First-principles data

According to DFT-HSE06, BaPdAsO6 (P312, trigonal) has a compression modulus of 109 GPa.
At the DFT-r2SCAN level, TiTa3N4 (P-6m2, hexagonal) (in the TiMo3N4 lattice) shows a theoretical band gap of 0.0 eV.
According to DFT-PBEsol, ordered K0.5Rb0.5TlO (Cm, monoclinic) has a transverse elastic wave velocity in the polycrystal of 1.399 km s⁻¹ and a θD from elastic constants of 160.3 K.
At the DFT-r2SCAN level, K2Na2Mg3ZnP4 (Fmm2) shows an average volume per atom of 23 Å³/atom.
According to r²SCAN+D3(BJ), Al3AsSb2 (P3m1) (-0.8% biaxial strain in the (0001) plane) has a theoretical band gap of 0.9 eV.
According to DFT (LDA), SnSe (P3m1, trigonal) (under biaxial strain of +2.4% in the (0001) plane, other dimensions fixed) has a theoretical minimum vertical band gap of 0.949 eV. As measured, unstrained SnSe (orthorhombic layered Pmcn, Pnma) has a smallest direct gap of 1.05 eV (300 K, polarised white-light reflection/transmission).
At the PET-MAD-S 1.6+D3(BJ) (machine-learned potential) level, InBN2 (I-42d, tetragonal) shows an average volume per atom of 9 Å³/atom.
At the SCAN+rVV10 level, NbV2Al3 (C2/m) shows an average volume per atom of 15 Å³/atom.
At the DFT-PBEsol level, ordered Sr2.5Ca0.5MgAg2 (I4/mmm, tetragonal) (in the BaSr5Mg2Ag4 lattice) (remark: without LO-TO splitting) shows a highest Γ-point phonon frequency of 159 1/cm.
At the DFT-HSE06 level, HfZrRuN3 (P3m1, trigonal) shows an electronic DOS in a window of about ±0.2 eV centered on the Fermi energy of 0.276 states/eV per atom.
At the MACE-MPA-0 (machine-learned potential) level, FeRhCoSi (F-43m, cubic) (remark: doubtful: the cell is unstable against strain in DFT) shows a Hill shear modulus of 62.67 GPa, an isotropic Young's modulus in the Voigt–Reuss–Hill (VRH) scheme of 172.4 GPa, an elastic tensor component C11 of 268.0 GPa, an elastic tensor component C12 of 211.1 GPa, an elastic tensor component C44 of 105.6 GPa and a Voigt-Reuss-Hill Poisson ratio ν_VRH of 0.375.
According to DFT-PBEsol, BaSrHgAs2 (Cmc21, orthorhombic) has a compression modulus of 42 GPa.
At the SCAN+rVV10 level, CsNaOsO4 (I-4, tetragonal) shows a formation energy from the elements of -1.4 eV atom⁻¹.
At the DFT-HSE06 level, HfVSi (P4/nmm, tetragonal) shows a theoretical band gap of 0.0 eV.
At the DFT-PBEsol level, K3In2Br5 (I4/mmm, tetragonal) shows an electron band mass of 0.32 m₀.
According to MACE-MPA-0 (machine-learned potential), Pb3ZnS3Se (P3m1, trigonal) (remark: without LO-TO splitting) has a highest Γ-point phonon frequency of 270 1/cm.
According to r²SCAN+SOC, YIrAl4Si2 (P4/mmm) has an electronic DOS in a window of about ±0.2 eV centered on the Fermi energy of 0.257 states/eV per atom.
According to PET-OMat-S+D3(BJ) (machine-learned potential), ordered In0.4Al0.2Ga0.4P0.8As0.2 (Cm, monoclinic) has a Hill shear modulus of 38.40 GPa, an isotropic Young's modulus in the Voigt–Reuss–Hill (VRH) scheme of 97.75 GPa, a max. Γ phonon freq. (computed cell) of 430.0 1/cm, an enthalpy of mixing ΔH_mix from the Imm2 end members In2Al3P4As and In2Ga3P4As of -1.682 meV per atom, a Voigt-Reuss-Hill Poisson ratio ν_VRH of 0.273 and an estimated Vickers hardness (empirical correlation) of 5.799 GPa.
At the MVS level, DyIrSi3 (I4mm, tetragonal) (remark: doubtful: the cells may be in different spin or electronic states, so their differences needn't come from the stated change) shows a magnetic moment of 0.9 μ_B/atom.
At the ωB97X level, cubic Na3PSe4 (I-43m) shows a theoretical minimum vertical band gap of 6.970 eV.
At the TM level, YAgAs (P63/mmc, hexagonal) shows an electronic DOS in a window of about ±0.2 eV centered on the Fermi energy of 0.534 states/eV per atom.
According to DFT-PBEsol, ordered Zr0.75Ti0.25O2 (P-43m, cubic) (under biaxial strain of +1.6% in the (001) plane, other dimensions fixed) (remark: without LO-TO splitting) has a highest Γ-point phonon frequency of 707 1/cm.
At the PET-OMat-S (machine-learned potential) level, ordered Cd0.5Hg0.5S (R3m, rhombohedral) (under 1.5 GPa pressure) shows a softest optical mode frequency at q = 0 (negative if unstable) of 23.94 1/cm.
At the DFT-r2SCAN level, Ta5Mo3 (Im-3m, cubic) shows an average volume per atom of 17 Å³/atom.